CuPt-ordered In0.5Ga0.5Sb (at 8 GPa) was studied in DFT (PBEsol), where its atomic volume equals 27.8 A^3/atom. Within WC, B1 LaTe is found to have an atomic volume of 32.8 A^3/atom. As measured, LaTe (Fm-3m) has a volume of 32.91 Å³/atom (diffraction). Within DFT (PBEsol), As2BGa in F-43m, cubic is found to have an atomic volume of 18.1 A^3/atom. Within rev-vdW-DF2, C5Ge3Pb5Sn3 in P3m1, trigonal is found to have an atomic volume of 22.3 A^3/atom. Within PET-MAD-S 1.6 (machine-learned potential), ordered Li0.8Na0.2F in R-3m, rhombohedral is found to have an atomic volume of 8.8 A^3/atom. LaRhSn in P-62m, hexagonal was studied in PET-OMat-S (machine-learned potential), where its atomic volume equals 23.3 A^3/atom. Within DFT (PBE), CaO4S in Pmn21, orthorhombic is found to have an atomic volume of 13.8 A^3/atom. Experiment gives CaO4S (Cmcm) a volume of 12.71 Å³/atom (diffraction). Within DFT-LDA, ordered WS1.5Te0.5 in P3m1, trigonal is found to have an atomic volume of 18.7 A^3/atom. Within MACE-MPA-0 (machine-learned potential), LaO3Sc in P3m1, trigonal (at 4.5 GPa) is found to have an atomic volume of 13.7 A^3/atom. In experiments on LaO3Sc (Pnma) at ambient pressure, the volume is 13.31 Å³/atom (diffraction). Within PBE+U, AgGe2MnO6 in P2, monoclinic is found to have an atomic volume of 16.2 A^3/atom. Mg3SeTe2 in Imm2, orthorhombic was studied in DFT (PBEsol), where its atomic volume equals 30.8 A^3/atom. CuSnO2 in P4mm was studied in DFT-LDA (remark: doubtful: it relaxed to a cell whose proportions differ from the given one's by over 8%), where its atomic volume equals 13.6 A^3/atom. Within DFT (PBEsol), beta-Sn in I41/amd (-3% biaxial strain in the (001) plane) is found to have an atomic volume of 25.6 A^3/atom. Experiment gives unstrained Sn (I41/amd) a volume of 27.05 Å³/atom (diffraction). Within MACE-MPA-0 (machine-learned potential), Ba3Hf2SnO9 in P-3m1 is found to have an atomic volume of 14.8 A^3/atom. Within PBE+D3(BJ), ordered Hf0.5Ti0.5I4 in P2, monoclinic (-0.5% uniaxial strain along [010]) is found to have an atomic volume of 38.0 A^3/atom. Rh2O3(II)-type Al2O3 was studied in PET-OMat-S (machine-learned potential), where its atomic volume equals 8.6 A^3/atom. In experiments on Al2O3 (R-3c), the volume is 8.50 Å³/atom (diffraction). hexagonal BN was studied in DFT-LDA, where its atomic volume equals 8.8 A^3/atom. In experiments on it, the volume is 9.04 Å³/atom (diffraction). Ga2Se2Te in R-3m, rhombohedral was studied in vdW-DF, where its atomic volume equals 27.2 A^3/atom. Measurements on Ga2Se2Te (I41md) find a volume of 28.26 Å³/atom (diffraction). As5In6N in P31m, trigonal (+1.2% biaxial strain in the (0001) plane) was studied in GFN1-xTB (tight binding), where its atomic volume equals 25.9 A^3/atom. Pd3Pt2RuSi3 in Pm, monoclinic (-2.25% uniaxial strain along [100]) was studied in r2SCAN meta-GGA, where its atomic volume equals 14.4 A^3/atom. SiGe in R-3m (+1% uniaxial strain along [11-20]) was studied in GFN1-xTB (tight binding), where its atomic volume equals 23.3 A^3/atom. Within DFT (PBE), Li2O11V4 in C2/m, monoclinic is found to have an atomic volume of 11.7 A^3/atom. CuAu-ordered Al0.5In0.5As in P-4m2, tetragonal (+0.8% uniaxial strain along [110]) was studied in DFT (PBEsol), where its atomic volume equals 25.4 A^3/atom. As4GaIn4Sb in I4mm, tetragonal was studied in DFT (PBE), where its atomic volume equals 24.7 A^3/atom. Within PET-OMat-S+D3(BJ) (machine-learned potential), wurtzite SZn in P63mc, hexagonal (started as wurtzite) is found to have an atomic volume of 19.5 A^3/atom. Measurements on SZn (P63mc) find a volume of 19.81 Å³/atom (diffraction). Within PBE+D3(BJ), Ga4In4SSe7 in P3m1, trigonal is found to have an atomic volume of 26.3 A^3/atom. Within PBE+D3(BJ), Mo2Se8TaW in P3m1, trigonal (-2% biaxial strain in the (0001) plane) is found to have an atomic volume of 19.5 A^3/atom. CoNiSi2 in P21, monoclinic (-2.4% uniaxial strain along [100]) was studied in PET-OMAD-S (machine-learned potential), where its atomic volume equals 10.7 A^3/atom. Within PBE+U, AlF6NaNi in P321, trigonal is found to have an atomic volume of 11.6 A^3/atom. BaCl2 in Pnma, orthorhombic was studied in DFT (PBEsol), where its atomic volume equals 28.2 A^3/atom. In experiments on it, the volume is 29.24 Å³/atom (diffraction). Within DFT (PBEsol), CNZr2 in Pmmn, orthorhombic is found to have an atomic volume of 12.3 A^3/atom. CdO2SeTi in P4/mmm, tetragonal was studied in DFT (PBEsol), where its atomic volume equals 15.4 A^3/atom.